First-principles data

1. rutile titanium dioxide, (110) facet, 9.6 Å film: HSE06 valence band maximum below the vacuum level 8.5 eV; vs lab value: ionisation energy 8.2 eV ((110) face)
2. CrSnO₄ [No. 65], (100) facet, 13.0 Å film: PBEsol largest on-site spin moment 2.145 μ_B